At the r2SCAN+rVV10 level, Cs2SiOSe2 [C2/m] shows a computed E_gap of 3.32 eV.

At the hybrid DFT (HSE06) level, tetragonal Ba4TiAs4 [P42/nmc] shows a computed E_gap of 1.23 eV.

According to hybrid DFT (HSE06), U3Pd3Sb4 [I-43d] has a computed E_gap of 0.99 eV.

At the hybrid DFT (HSE06) level, hexagonal Ba3CaTiWO9 [P63mc] shows a computed E_gap of 4.42 eV.

At the DFT (r2SCAN) level, LaBiO3 [P21/m] shows a computed E_gap of 3.27 eV.

At the hybrid DFT (HSE06) level, tetragonal Cs2Ac2Ti3O10 [I4/mmm] shows a computed E_gap of 3.42 eV.

At the hybrid DFT (HSE06) level, Tl2CeU2S6 [C2/m] shows a computed E_gap of 0.72 eV.

According to hybrid DFT (HSE06), X2-Y2SiO5 [C2/c] has a computed E_gap of 6.51 eV. When it is measured, the optical gap is 6.69 eV (8 K).

According to DFT (r2SCAN), rhombohedral Zn4Ga2Al [R-3m] has a computed E_gap of 0.00 eV.

At the hybrid DFT (HSE06) level, monoclinic Ag2Ru2O7 [C2/m] shows a computed E_gap of 1.51 eV.

At the DFT (r2SCAN) level, cubic VMnFeRu [F-43m] shows a computed E_gap of 0.00 eV.

At the DFT (r2SCAN) level, tetragonal Sc2ZrCu3 [P4/mmm] shows a computed E_gap of 0.00 eV.